* tetragonal Ga2Ir4ScMg in P4/mmm: optB88-vdW density of states within about 0.4 eV of the Fermi level 0.207 states/eV per atom
* tetragonal Al3Pd4La2Si in P-4m2: PBEsol density of states within about 0.4 eV of the Fermi level 0.643 states/eV per atom
* MnFe3Co4Ni8 in Pmm2, Cu substituting for Ni (site 1 of 8), 12.5% Cu: r2SCAN density of states within about 0.4 eV of the Fermi level 0.607 states/eV per atom, spin polarisation near the Fermi level -52.69 %, net spin moment of the cell 23.37 μB, largest spin moment on one atom 3.553 μB
* tetragonal InNiRh2B in P4/mmm, neutral In vacancy defect (v_In), supercell of 30 atoms: r2SCAN density of states within about 0.4 eV of the Fermi level 0.679 states/eV per atom
* tetragonal GaFeCr2N in P4/mmm, neutral Fe vacancy defect (v_Fe), supercell of 30 atoms: r2SCAN density of states within about 0.4 eV of the Fermi level 0.614 states/eV per atom, spin polarisation near the Fermi level -1.66 %, net spin moment of the cell 43.37 μB, largest spin moment on one atom 2.561 μB
* rhombohedral NbTi4Zr2N7 in R-3m, Sn on the Ti site (Sn_Ti) (site 2 of 2), 25% Sn doping: r²SCAN+SOC density of states within about 0.4 eV of the Fermi level 0.293 states/eV per atom
* hexagonal NiTa3S6 in P6_322, neutral antisite Ni on the S sublattice (Ni_S), supercell of 40 atoms: HSE06 density of states within about 0.4 eV of the Fermi level 0.258 states/eV per atom, spin polarisation near the Fermi level 15.54 %, net spin moment of the cell 6.588 μB, largest spin moment on one atom 1.463 μB
* monoclinic VMoS2Se2 in Pm, neutral Se vacancy defect (Va_Se) (site 1 of 4), supercell of 24 atoms: rVV10 density of states within about 0.4 eV of the Fermi level 0.276 states/eV per atom, net spin moment of the cell 0.032 μB, largest spin moment on one atom 0.373 μB
* cubic AlFeCo2 in Fm-3m: BEEF-vdW density of states within about 0.4 eV of the Fermi level 0.382 states/eV per atom, spin polarisation near the Fermi level 5.51 %, largest spin moment on one atom 2.741 μB; vs measured: CoFe0.5Al0.5 (Pm-3m): ordered moment = 2.68 μB (film, 10 nm, for Fe, 300 K, XMCD sum rules)
* cubic TlPd3H in Pm-3m: PBEsol (remark: doubtful: the average over energy may be far from the value at the Fermi level itself, and can even change the other way) density of states within about 0.4 eV of the Fermi level 0.162 states/eV per atom
* Pd2P in Fm-3m, Pt substituting for Pd, 1 in 16: SCAN+rVV10 density of states within about 0.4 eV of the Fermi level 0.644 states/eV per atom
* hexagonal Au3Ir2Hf3 in P-62m, Cd on the Au site (Cd_Au), 1 in every 9 substituted: HSE06 (remark: doubtful) density of states within about 0.4 eV of the Fermi level 0.366 states/eV per atom
* YbPdPt4 in Cmmm: r2SCAN (remark: doubtful: two programs disagree under PBEsol) density of states within about 0.4 eV of the Fermi level 0.671 states/eV per atom, energy of mixing from YbPt5 and YbPd5 in the P6/mmm structure 9.783 meV/atom
* tetragonal Pd12TiLa3 in P4/mmm: PBEsol density of states within about 0.4 eV of the Fermi level 0.319 states/eV per atom
* orthorhombic Zn4Ni3Pt in Pmmm: HSE06 density of states within about 0.4 eV of the Fermi level 0.231 states/eV per atom
* La4HfAs5 in I4, P substituting for As (next to 2 Hf and 4 La), 1 in 15: PBEsol density of states within about 0.4 eV of the Fermi level 0.265 states/eV per atom
* Ca2Ag3Ga4Al in P-4m2: LDA density of states within about 0.4 eV of the Fermi level 0.416 states/eV per atom
* tetragonal SnInAg2Te4 in I-42m: SOGGA density of states within about 0.4 eV of the Fermi level 0.275 states/eV per atom
* orthorhombic ordered Hf2.5Ti1.5Zn in Amm2: BEEF-vdW density of states within about 0.4 eV of the Fermi level 1.170 states/eV per atom
* Y8FeSb3TeSe3 in C2/m: SG4 density of states within about 0.4 eV of the Fermi level 0.544 states/eV per atom
* trigonal Ti6GeSi2 in P31m, neutral Ge vacancy defect (v_Ge), supercell of 54 atoms: HSEsol density of states within about 0.4 eV of the Fermi level 0.463 states/eV per atom
* trigonal W3V2CN4 in P3m1, neutral N vacancy defect (Va_N) (site 3 of 4), supercell of 40 atoms: BEEF-vdW density of states within about 0.4 eV of the Fermi level 0.286 states/eV per atom
* orthorhombic ordered HfTa0.5Nb0.5Ge in Immm, Zr on the Hf site (Zr_Hf), 1 in every 10 substituted: HSE06 density of states within about 0.4 eV of the Fermi level 0.355 states/eV per atom
* hexagonal Au3LiNa2 in P6_3/mmc, K on the Na site (K_Na), 1 in every 12 substituted: optB88-vdW density of states within about 0.4 eV of the Fermi level 0.249 states/eV per atom
* tetragonal Ga4Au3PdBa2 in P-4m2, neutral Ba vacancy defect (v_Ba), supercell of 30 atoms: HSE06 density of states within about 0.4 eV of the Fermi level 0.436 states/eV per atom
* tetragonal USbTe in P4/nmm, neutral antisite Sb on the Te sublattice (Sb_Te), supercell of 24 atoms: BEEF-vdW density of states within about 0.4 eV of the Fermi level 1.495 states/eV per atom, spin polarisation near the Fermi level 83.03 %, net spin moment of the cell 20.48 μB, largest spin moment on one atom 2.577 μB
* tetragonal PdRhLaSi2 in I-4m2, neutral antisite Rh on the Si sublattice (Rh_Si), supercell of 25 atoms: HSE06 density of states within about 0.4 eV of the Fermi level 0.514 states/eV per atom
* tetragonal VZr3HfN5 in I4mm, neutral N vacancy defect (Va_N) (next to 4 V and 2 Zr), supercell of 50 atoms: r2SCAN (remark: not the ground state) density of states within about 0.4 eV of the Fermi level 0.318 states/eV per atom, spin polarisation near the Fermi level 1.43 %, net spin moment of the cell 9.547 μB, largest spin moment on one atom 1.969 μB
* monoclinic ordered Sn0.125Si0.875 in P2_1/m, In on the Sn site (In_Sn), 1 in every 8 substituted: mBEEF density of states within about 0.4 eV of the Fermi level 0.134 states/eV per atom
* tetragonal Pt3ScLa2Si4 in P-4m2, neutral Pt interstitial (Pt_i), supercell of 30 atoms: r²SCAN+SOC density of states within about 0.4 eV of the Fermi level 0.389 states/eV per atom
* tetragonal Ag2Y3La in P4/mmm, Ca on the Y site (Ca_Y) (8-fold site), 1 in every 12 substituted: r2SCAN density of states within about 0.4 eV of the Fermi level 1.012 states/eV per atom
* monoclinic Cu2Ir2SO5 in Cm: PBEsol density of states within about 0.4 eV of the Fermi level 0.567 states/eV per atom